crystal; symmetry; system; method; remark; highest optical phonon frequency at Γ [cm-1]; lab value
Pt2Ru; Immm, orthorhombic; -; r2SCAN; without LO-TO splitting; 173; -
CoPtGe; F-43m; -; optB86b-vdW; without LO-TO splitting; 256; -
Zn5HgCdS7; R3m, rhombohedral; -; r2SCAN; without LO-TO splitting; 345; -
LiCu6Ge; P-6m2; -; PBEsol; without LO-TO splitting; 423; -
chalcopyrite InCuS2; -; -; r2SCAN; without LO-TO splitting; 320; highest zone-centre phonon = 328 cm⁻¹ (infrared spectroscopy)
Zn3Hg2STe4; R3m, rhombohedral; -; r2SCAN; "doubtful: differences from other cells or methods may come from unequal k-meshes, smearings or other settings; without LO-TO splitting"; 303; -
RbCs2I3; P-3m1, trigonal; -; r2SCAN; without LO-TO splitting; 84; -
In2Al3Sb5; I-4m2; at 1 GPa; PBEsol; without LO-TO splitting; 326; -